{"compound": "ThAs", "space_group": "Fm-3m", "method": "PBEsol + SOC", "plasma energy [eV]": 5.3, "root mean square Fermi speed [×10⁶ m/s]": 0.63, "states of both spins at Fermi level [per eV per atom]": 0.71, "electron phonon coupling lambda": 0.31, "transport electron phonon coupling": 0.37, "phonon energy below which half of the transport coupling lies [meV]": 12}
{"compound": "YCuIn", "space_group": "P-62m, hexagonal", "method": "DFT (r2SCAN)", "plasma energy [eV]": 3.7, "root mean square Fermi speed [×10⁶ m/s]": 0.54, "states of both spins at Fermi level [per eV per atom]": 0.38, "electron phonon coupling lambda": 0.24, "transport electron phonon coupling": 0.30, "phonon energy below which half of the transport coupling lies [meV]": 12}
{"compound": "YMg2ZrAu4", "space_group": "P4/mmm", "method": "PBEsol + SOC", "plasma energy [eV]": 4.9, "root mean square Fermi speed [×10⁶ m/s]": 0.56, "coupling weighted logarithmic mean phonon energy [meV]": 5.6, "coupling weighted root mean square phonon energy [meV]": 9.7, "lambda times mean square phonon energy [meV²]": 74, "phonon energy below which half of lambda lies [meV]": 5.0}
{"compound": "TiBe", "space_group": "Pm-3m, cubic", "method": "DFT (r2SCAN)", "plasma energy [eV]": 2.5, "root mean square Fermi speed [×10⁶ m/s]": 0.35, "states of both spins at Fermi level [per eV per atom]": 0.24, "electron phonon coupling lambda": 0.11, "transport electron phonon coupling": 0.14, "phonon energy below which half of the transport coupling lies [meV]": 22}
{"compound": "PtTe2", "space_group": "P-3m1", "method": "PBEsol + SOC", "plasma energy (a) [eV]": 4.7, "plasma energy (c) [eV]": 4.2, "measured": "plasma energy 3.43 eV (in the basal plane, 10 K, Drude-Lorentz fit to infrared conductivity)"}
{"compound": "AlB2-type ZrB2", "method": "DFT (r2SCAN)", "plasma energy [eV]": 4.5, "root mean square Fermi speed [×10⁶ m/s]": 0.95, "states of both spins at Fermi level [per eV per atom]": 0.09, "electron phonon coupling lambda": 0.13, "transport electron phonon coupling": 0.13, "phonon energy below which half of the transport coupling lies [meV]": 35}
{"compound": "HfZn2Sn", "space_group": "P4/mmm, tetragonal", "method": "DFT (r2SCAN)", "plasma energy [eV]": 5.9, "root mean square Fermi speed [×10⁶ m/s]": 0.89, "states of both spins at Fermi level [per eV per atom]": 0.30, "electron phonon coupling lambda": 0.34, "transport electron phonon coupling": 0.35, "phonon energy below which half of the transport coupling lies [meV]": 13}
{"compound": "YHf2N3", "space_group": "P-3m1, trigonal", "method": "PBEsol + SOC", "plasma energy (a) [eV]": 6.9, "plasma energy (c) [eV]": 6.8}